LiZnBN2 (space group I-4m2) by PBEsol -> conduction-band effective mass 0.44 m_e
BiPbPO6 (space group P312) by r2SCAN -> mean atomic volume 13.6 A^3/atom
NiCoSi2 (space group P21/m) by PBEsol -> theoretical bandgap energy 0.00 eV
TiCuO3 (space group P-1) by mTASK -> maximum site-projected spin moment 0.663 μB
Mg2C (space group Fm-3m), +2% uniaxial strain parallel to [111] by PBEsol -> theoretical E_g^dir 1.381 eV
Cd2PbSeTe2 (space group P3m1), pressurized to 1 GPa by PBEsol -> harmonic average of the effective mass of holes over crystal directions 0.301 m_e
ScLuC3N6 (space group Cm) by PBEsol -> E_onset (α = 10 μm⁻¹) 3.173 eV, spectral reflectance at 589 nm 21.51 %, n(589 nm) 2.730, k at 589 nm 0.009, n(193 nm) 2.164, k at 193 nm 1.385
ZrSe2 (space group R-3m) by HSE06+D3(BJ) -> theoretical E_g^dir 1.849 eV; vs expt.: ZrSe2 (P-3m1): smallest direct gap 1.61 eV
L12 Pd3Sn (space group Pm-3m), -3% biaxial strain in the (111) plane by HSE06 -> theoretical bandgap energy 0.00 eV
In2CuNi2 (space group P-3m1) by MGGAC -> electronic DOS in a window of about ±0.2 eV centered on the Fermi energy 0.556 states/eV per atom
Pd2Co2Si (space group Cmmm) by PET-OMat-S (machine-learned potential) -> lowest optical-branch frequency at the BZ center (negative for an imaginary mode) 107.3 cm^-1
CaAg6Si2 (space group P4/mmm) by HSE06 (remark: without LO-TO splitting) -> top zone-centre optical mode 426 cm^-1
FeRu2LaO6 (space group R3), ε_biax = +1.2% in the (0001) plane by r2SCAN -> electronic DOS in a window of about ±0.2 eV centered on the Fermi energy 0.413 states/eV per atom, spin polarisation in the vicinity of the Fermi level -99.62 %, maximum site-projected spin moment 3.913 μB, strain energy 2.447 meV per atom, mean in-plane stress (negative in compression) 2.896 GPa
Al2PtCo3 (space group Cm) by optB88-vdW -> magnetic moment per atom 0.31 Bohr magnetons per atom
Ga2CoFeMn2Mo2 (space group P-4m2) by BEEF-vdW -> electronic DOS in a window of about ±0.2 eV centered on the Fermi energy 0.824 states/eV per atom
Ga5N3PAs (space group R3m) by PET-MAD-S 1.6 (machine-learned potential) -> bulk modulus K 120 GPa